Calculated properties

PBE predicts that tetragonal Na2ZnGe2Se6 (I4/mcm) has a calculated E_gap of 1.38 eV. Experimentally, Na2ZnGe2Se6 (tetragonal) has a band gap of 2.36 eV.
r²SCANh gives skutterudite CeRu4P12 a calculated E_gap of 0.55 eV. Experimentally, it has a band gap of 0.08 eV (filled skutterudite, NMR).
SCAN gives pyrochlore Y2Ti2O7 (Fd-3m) a calculated E_gap of 3.31 eV.
PBEsol+DMFT at 600 K, paramagnetic gives orthorhombic KNb3O8 (potassium triniobate) (Cmcm) (r²SCAN-relaxed geometry) a calculated E_gap of 3.90 eV. In experiments on KNb3O8 (Cmcm), the optical gap is 3.7 eV (at an unstated temperature, on a powder).
HSEsol predicts that TaCl3 (C2/m) has a calculated E_gap of 1.28 eV.
B3LYP gives fangite (Tl3AsS4) (cell and ions relaxed in r2SCAN+rVV10) (remark: it relaxed far from the starting structure) a calculated E_gap of 2.61 eV. Experimentally, it has a band gap of 1.8 eV.
evGW0 predicts that chalcopyrite AgAlS2 (I-42d) (on the r2SCAN structure) has a calculated E_gap of 3.64 eV. As measured, it has a band gap of 3.19 eV (the energy of the direct band-edge exciton, at 300 K, by thermoreflectance spectroscopy, on a single crystal).
B3LYP gives monoclinic K3Ta2AsSe11 (Cc) (remark: it relaxed far from the starting structure) a calculated E_gap of 2.49 eV.
PBEsol predicts that bixbyite indium(III) oxide has a calculated E_gap of 1.04 eV. Experimentally, In2O3 (Ia-3) has a band gap of 2.8 eV (cubic).
G0W0@HSE06 gives orthorhombic CsYCdSe3 (Cmcm) (cell and ions relaxed in r2SCAN+rVV10) a calculated E_gap of 3.91 eV. When it is measured, the optical gap is 2.54 eV (for light along the 11.1 Å axis, at an unstated temperature, by optical absorption, on a single crystal).
QSGW with the vertex gives spinel tin nitride (r²SCAN-relaxed geometry) a calculated E_gap of 1.92 eV. As measured, it has a band gap of 1.6 eV (powder, soft X-ray absorption and emission spectroscopy).
QSGW predicts that BaHgS2 (Pmc21) (on the r2SCAN+rVV10 structure) has a calculated E_gap of 2.60 eV.